First-principles data

At the rSCAN level, V2CGe [P63/mmc] shows a density of states within about 0.2 eV of the Fermi level of 0.608 states/eV per atom.
At the B3PW91 level, SnSi5 [Imm2, orthorhombic] shows a theoretical smallest direct gap of 1.611 eV.
At the PET-OMat-S (machine-learned potential) level, AgCo2BO4 [I-42m, tetragonal] (remark: not the ground state) shows a shear modulus (Hill average) of 45.24 GPa, a Young's modulus (Hill average) of 122.7 GPa, an elastic constant C11 of 218.6 GPa, an elastic constant C12 of 135.2 GPa, an elastic constant C13 of 121.8 GPa and an elastic constant C33 of 142.2 GPa.
According to DFT (LDA), Au4Al3 [I4/mmm, tetragonal] has a density of states within about 0.2 eV of the Fermi level of 0.168 states/eV per atom.
According to DFT (LDA), LaCoH6 [R-3m, rhombohedral] has a volume of 8 Å³/atom.
According to rVV10, Mo4S3SeTe4 [P3m1, trigonal] has a bulk modulus of 48 GPa.
According to PBEsol+D3(BJ), Na2TlBiBr6 [R3, rhombohedral] (remark: doubtful: it includes the strain energy of another functional's geometry) has a formation energy of -1.3 eV/atom.
At the DFT (r2SCAN) level, Ba4N2Se [Cmcm] shows a theoretical band gap of 0.4 eV.
At the hybrid DFT (HSE06) level, Hf2Au3Li [P4mm] (on the lattice of Hf2Au3Cu) shows a density of states within about 0.2 eV of the Fermi level of 0.359 states/eV per atom.
According to PET-OMat-S (machine-learned potential), InGa5P4As2 [P3m1, trigonal] has a shear modulus (Hill average) of 39.33 GPa, a Young's modulus (Hill average) of 98.17 GPa, an elastic constant C11 of 121.0 GPa, an elastic constant C12 of 37.04 GPa, an elastic constant C13 of 32.39 GPa and an elastic constant C33 of 139.2 GPa.
According to SevenNet-l3i5 (machine-learned potential), PdIrGe2 [Pmc21] (remark: without LO-TO splitting) has a highest zone-center phonon frequency of 212 cm-1.
According to r2SCAN0, MnO [Cmc21] (-2% biaxial strain in the (001) plane) has a volume of 13 Å³/atom. In the lab, unstrained MnO (Fm-3m) shows a volume of 10.96 Å³/atom (diffraction).
At the r2SCAN+SOC level, Mg4RhCd [P4/mmm, tetragonal] shows a density of states within about 0.2 eV of the Fermi level of 0.295 states/eV per atom.
According to AM05, Ag2SiS3 [Cc] (-3% uniaxial strain along [010]) has a volume of 21 Å³/atom.
At the DFT (r2SCAN) level, LaPdGa [Imm2, orthorhombic] shows a phonon-limited resistivity at 300 K of 50 μΩ cm.
According to optPBE-vdW, MgPtPd2 [P4/mmm] (+2% biaxial strain in the (001) plane) has a volume of 16 Å³/atom.